DFT results

As₄Ca₃P₂Sr₃ (P6̄2m) by DFT-HSE06 -> high-frequency dielectric constant ε∞ 7.12, refractive index n 2.67, optical anisotropy Δn 0.619, normal-incidence reflectance below the band gap 0.207, electronic polarizability volume 52.9 Å³ per formula unit
rhombohedral LaGaO3 (R-3c) by DFT-HSE06 -> high-frequency dielectric constant ε∞ 4.34, refractive index n 2.08, optical anisotropy Δn 0.045, normal-incidence reflectance below the band gap 0.124, electronic polarizability volume 7.42 Å³ per formula unit
H₃NiO₇STb (Pnma) by r2SCAN+U and HSE06 -> high-frequency dielectric constant ε∞ 2.88, ε_ionic 5.16, refractive index n 1.70, optical anisotropy Δn 0.019, normal-incidence reflectance below the band gap 0.067, electronic polarizability volume 12.0 Å³ per formula unit
F₂OSn (Pca2₁) by DFT-HSE06 -> high-frequency dielectric constant ε∞ 2.83, refractive index n 1.68, optical anisotropy Δn 0.121, normal-incidence reflectance below the band gap 0.065, electronic polarizability volume 4.52 Å³ per formula unit
NiSb2O4 (P42/mbc) by DFT-HSE06 -> high-frequency dielectric constant ε∞ 4.53, refractive index n 2.13, optical anisotropy Δn 0.058, normal-incidence reflectance below the band gap 0.130, electronic polarizability volume 13.7 Å³ per formula unit
AuS₂SeSnY (Cmcm) by r2SCAN and r2SCAN+rVV10 (remark: has imaginary modes) -> high-frequency dielectric constant ε∞ 10.5, refractive index n 3.24, optical anisotropy Δn 0.048, normal-incidence reflectance below the band gap 0.279, electronic polarizability volume 27.0 Å³ per formula unit, maximum polar-mode LO frequency ωLO 340 1/cm
gadolinium orthoniobate (P2/c) by DFT-HSE06 -> high-frequency dielectric constant ε∞ 4.38, refractive index n 2.09, optical anisotropy Δn 0.092, normal-incidence reflectance below the band gap 0.125, electronic polarizability volume 9.55 Å³ per formula unit
reedmergnerite (BNaO₈Si₃) by DFT-HSE06 -> high-frequency dielectric constant ε∞ 2.41, refractive index n 1.55, optical anisotropy Δn 0.014, normal-incidence reflectance below the band gap 0.047, electronic polarizability volume 11.2 Å³ per formula unit [measured: refractive index 1.573 (at 589 nm, greatest principal value, immersion on a universal stage in white light)]
RbFe(SeO3)(SeO4) (R-3m) by r2SCAN+U and HSE06 (remark: has imaginary modes) -> high-frequency dielectric constant ε∞ 3.10, refractive index n 1.76, optical anisotropy Δn 0.234, normal-incidence reflectance below the band gap 0.076, electronic polarizability volume 17.2 Å³ per formula unit, maximum polar-mode LO frequency ωLO 974 1/cm
AuKSe (Cmcm) by DFT-HSE06 -> high-frequency dielectric constant ε∞ 4.64, refractive index n 2.16, optical anisotropy Δn 0.480, normal-incidence reflectance below the band gap 0.134, electronic polarizability volume 11.2 Å³ per formula unit
In₄S₅Se (Pmmn) by DFT-HSE06 -> high-frequency dielectric constant ε∞ 6.78, refractive index n 2.60, optical anisotropy Δn 0.102, normal-incidence reflectance below the band gap 0.198, electronic polarizability volume 38.2 Å³ per formula unit
calcium niobium oxynitride (Pmc2₁) by DFT-HSE06 -> high-frequency dielectric constant ε∞ 5.72, refractive index n 2.39, optical anisotropy Δn 0.292, normal-incidence reflectance below the band gap 0.168, electronic polarizability volume 9.06 Å³ per formula unit